Q: What does DFT (r2SCAN) give for ordered Mg0.4Zn0.6O (Imm2, #44) (-1.5% (001) biaxial strain)?
A: The lattice constant a is 3.188 Å, the lattice constant b is 15.91 Å, the lattice constant c is 4.626 Å, the density is 4.596 g/cm³, the mean distance to the nearest neighbour is 1.961 Å and the shortest distance from Mg to its first shell of neighbours is 1.954 Å.

Q: What does DFT (PBEsol) give for CoLa2CaO6 (R-3, #148)?
A: The lattice constant a is 5.725 Å, the lattice constant c is 13.20 Å, the density is 6.286 g/cm³ and the mean distance to the nearest neighbour is 2.010 Å.

Q: What does DFT (PBEsol) give for Mn3Ge (P63/mmc)?
A: The lattice constant a is 5.085 Å, the lattice constant c is 4.108 Å, the density is 8.571 g/cm³, the mean distance to the nearest neighbour is 2.478 Å, the shortest distance from Ge to its first shell of neighbours is 2.543 Å and the longest distance from Ge to its first shell of neighbours is 2.554 Å.
Measurements on it find a = 5.36, c = 4.32 Å (hexagonal DO19).

Q: What does DFT (r2SCAN) give for Ru5Cu3Ni (Imm2, #44) (+0.5% (001) biaxial strain)?
A: The lattice constant a is 3.677 Å, the lattice constant b is 8.013 Å, the lattice constant c is 7.771 Å, the density is 10.95 g/cm³, the mean distance to the nearest neighbour is 2.566 Å and the shortest distance from Ru to its first shell of neighbours is 2.561 Å.

Q: What does hybrid DFT (HSE06) give for SnPb7S6Se2 (P2/m, #10)?
A: The lattice constant a is 7.349 Å, the lattice constant b is 4.241 Å, the lattice constant c is 14.08 Å, the density is 7.377 g/cm³, the mean distance to the nearest neighbour is 2.979 Å and the β of the conventional cell is 100.0 °.

Task: estimate the DFT (r2SCAN) result for In5Ga2As7 (R3m).
Answer: lattice constant a 4.234 Å, lattice constant c 72.68 Å, density 5.466 g/cm³ and mean distance to the nearest neighbour 2.560 Å

Q: What does hybrid DFT (HSE06) give for BaOsGeO6 (P312)?
A: The lattice constant a is 5.170 Å, the lattice constant c is 5.619 Å, the density is 6.335 g/cm³, the mean distance to the nearest neighbour is 1.992 Å, the shortest distance from Ba to its first shell of neighbours is 2.762 Å and the longest distance from Ba to its first shell of neighbours is 2.762 Å.

Q: What does DFT (r2SCAN) give for Mg7Se5Te2 (R3m, #160) (uniaxial strain ∥ [11-20]: +2%)?
A: The lattice constant a is 4.293 Å, the lattice constant c is 73.61 Å, the density is 3.428 g/cm³, the mean distance to the nearest neighbour is 2.600 Å, the shortest distance from Mg to its first shell of neighbours is 2.572 Å and the longest distance from Mg to its first shell of neighbours is 2.791 Å.

Task: estimate the DFT (r2SCAN) result for Sn4Si7C (Pm, #6).
Answer: lattice constant a 6.970 Å, lattice constant b 3.976 Å, lattice constant c 9.701 Å, density 4.222 g/cm³, mean distance to the nearest neighbour 2.320 Å and β of the conventional cell 90.62 °

Task: estimate the r2SCAN+D3(BJ) result for InGa2Te3 (C2/m).
Answer: lattice constant a 17.92 Å, lattice constant b 4.156 Å, lattice constant c 10.81 Å, density 5.468 g/cm³, mean distance to the nearest neighbour 2.608 Å and β of the conventional cell 106.0 °

Q: What does DFT (r2SCAN) give for ordered MgSi0.25Ge0.75P0.5As1.5 (P1, #1) (uniaxial strain ∥ [001]: -1.5%)?
A: The lattice constant a is 6.872 Å, the lattice constant b is 6.911 Å, the lattice constant c is 8.213 Å, the density is 3.776 g/cm³, the mean distance to the nearest neighbour is 2.398 Å and the shortest distance from As to its first shell of neighbours is 2.359 Å.

Task: estimate the DFT (r2SCAN) result for Mo3V5 (P4/mmm, #123) (uniaxial strain ∥ [001]: +2.4%).
Answer: lattice constant a 3.026 Å, lattice constant c 12.41 Å, density 7.930 g/cm³, mean distance to the nearest neighbour 2.639 Å, shortest distance from Mo to its first shell of neighbours 2.633 Å and longest distance from Mo to its first shell of neighbours 2.655 Å

Q: What does DFT (r2SCAN) give for SnSbSe2 (P2_1/m, #11) (-1.5% (001) biaxial strain)?
A: The lattice constant a is 4.981 Å, the lattice constant b is 4.054 Å, the lattice constant c is 11.31 Å, the density is 5.798 g/cm³, the mean distance to the nearest neighbour is 2.650 Å and the shortest distance from Sn to its first shell of neighbours is 2.723 Å.

Task: estimate the DFT (r2SCAN) result for InAu2Sb (Pm, #6).
Answer: lattice constant a 4.133 Å, lattice constant b 3.953 Å, lattice constant c 5.582 Å, density 11.85 g/cm³ and mean distance to the nearest neighbour 2.803 Å

Task: estimate the DFT (r2SCAN) result for Sn4Au3Ba2As (P-4m2, #115).
Answer: lattice constant a 4.969 Å, lattice constant c 10.81 Å, density 8.803 g/cm³ and mean distance to the nearest neighbour 2.941 Å

Task: estimate the r2SCAN+rVV10 result for MoTa2S4Se2 (P-6m2, #187) (+1.5% (0001) biaxial strain).
Answer: lattice constant a 3.371 Å, lattice constant c 19.23 Å, density 6.529 g/cm³, mean distance to the nearest neighbour 2.502 Å, shortest distance from S to its first shell of neighbours 2.479 Å and longest distance from S to its first shell of neighbours 2.484 Å

Q: What does HSE06+D3 give for C4H3N3 (Pc, #7) (uniaxial strain ∥ [001]: +1.5%)?
A: The lattice constant a is 5.648 Å, the lattice constant b is 3.797 Å, the lattice constant c is 10.30 Å, the density is 1.413 g/cm³, the mean distance to the nearest neighbour is 1.136 Å and the shortest distance from H to its first shell of neighbours is 1.026 Å.
Experimentally, C4H3N3 (Pc) has a = 5.723, b = 3.696, c = 10.244 Å (158 K, on the paper's own axes).

Q: What does hybrid DFT (HSE06) give for SrTiO3 (strontium titanium trioxide) (R-3c, #167)?
A: The lattice constant a is 5.508 Å, the lattice constant c is 13.48 Å, the density is 5.160 g/cm³ and the mean distance to the nearest neighbour is 2.094 Å.
When SrTiO3 (Pm-3m) is measured, the density is 5.12 g/cm³ (293 K).

Task: estimate the DFT (r2SCAN) result for ordered Y2HfAs2.5P0.5 (Cm, #8) (uniaxial strain ∥ [010]: +2.4%).
Answer: lattice constant a 20.60 Å, lattice constant b 4.070 Å, lattice constant c 6.851 Å, density 6.836 g/cm³, mean distance to the nearest neighbour 2.778 Å and shortest distance from Y to its first shell of neighbours 2.836 Å

Task: estimate the rVV10 result for C2H4N4 (Cc, #9).
Answer: lattice constant a 4.555 Å, lattice constant b 12.57 Å, lattice constant c 7.018 Å, density 1.453 g/cm³, mean distance to the nearest neighbour 1.179 Å and β of the conventional cell 106.9 °

Q: What does HSE06+D3 give for Al6Se5S (P3m1) (at 1 GPa)?
A: The lattice constant a is 3.682 Å, the lattice constant c is 24.23 Å, the density is 3.436 g/cm³, the mean distance to the nearest neighbour is 2.408 Å, the shortest distance from Al to its first shell of neighbours is 2.339 Å and the longest distance from Al to its first shell of neighbours is 2.564 Å.

Task: estimate the DFT (r2SCAN) result for Sn5Ge6C (Pm).
Answer: lattice constant a 7.228 Å, lattice constant b 4.148 Å, lattice constant c 10.17 Å, density 5.672 g/cm³, mean distance to the nearest neighbour 2.443 Å and β of the conventional cell 90.35 °

Q: What does r2SCAN+rVV10 give for GeSnO2Br2 (P4mm)?
A: The lattice constant a is 3.648 Å, the lattice constant c is 8.163 Å, the density is 5.857 g/cm³ and the mean distance to the nearest neighbour is 2.434 Å.

Task: estimate the DFT (PBEsol) result for Ni3Pt4Co (I4/mmm, #139) (pressurized to 4.5 GPa).
Answer: lattice constant a 3.765 Å, lattice constant c 14.28 Å, density 16.66 g/cm³, mean distance to the nearest neighbour 2.589 Å, shortest distance from Pt to its first shell of neighbours 2.588 Å and longest distance from Pt to its first shell of neighbours 2.662 Å

Q: What does DFT (r2SCAN) give for NbTiPbBaO6 (I4/mmm, #139) (pressurized to 3 GPa)?
A: The lattice constant a is 5.668 Å, the lattice constant c is 16.03 Å, the density is 7.499 g/cm³, the mean distance to the nearest neighbour is 2.148 Å, the shortest distance from O to its first shell of neighbours is 1.991 Å and the longest distance from O to its first shell of neighbours is 2.016 Å.

Task: estimate the DFT (r2SCAN) result for B20 RuGe (P2_13, #198).
Answer: lattice constant a 4.857 Å, density 10.07 g/cm³ and mean distance to the nearest neighbour 2.450 Å
As measured, RuGe (P213) has a = 4.85 Å (cubic).

Q: What does DFT (r2SCAN) give for CuPtWNb (Pmm2, #25) (pressurized to 16 GPa)?
A: The lattice constant a is 2.681 Å, the lattice constant b is 4.397 Å, the lattice constant c is 4.821 Å, the density is 15.65 g/cm³, the mean distance to the nearest neighbour is 2.676 Å and the shortest distance from Cu to its first shell of neighbours is 2.672 Å.

Task: estimate the DFT (r2SCAN) result for SnMo4V (Cmmm, #65) (pressurized to 3 GPa).
Answer: lattice constant a 4.409 Å, lattice constant b 13.17 Å, lattice constant c 3.263 Å, density 9.700 g/cm³, mean distance to the nearest neighbour 2.707 Å and shortest distance from Mo to its first shell of neighbours 2.687 Å

Task: estimate the hybrid DFT (HSE06) result for Zn4Cd2MgTe7 (R3m, #160) (pressurized to 4 GPa).
Answer: lattice constant a 4.333 Å, lattice constant c 75.00 Å, density 5.735 g/cm³, mean distance to the nearest neighbour 2.630 Å, shortest distance from Te to its first shell of neighbours 2.595 Å and longest distance from Te to its first shell of neighbours 2.754 Å

Task: estimate the hybrid DFT (HSE06) result for RhBiF6 (R-3, #148) (remark: doubtful: two programs disagree under PBEsol).
Answer: lattice constant a 5.533 Å

Task: estimate the DFT (r2SCAN) result for SrCu2SnSb2 (P-3m1).
Answer: lattice constant a 4.473 Å, lattice constant c 8.600 Å, density 6.428 g/cm³ and mean distance to the nearest neighbour 2.828 Å

Q: What does HSE06+D3 give for AlSCl (R3m)?
A: The lattice constant a is 3.625 Å, the lattice constant c is 18.83 Å, the density is 2.197 g/cm³ and the mean distance to the nearest neighbour is 2.150 Å.
In the lab, AlSCl (orthorhombic) shows a density of 1.87 g/cm³.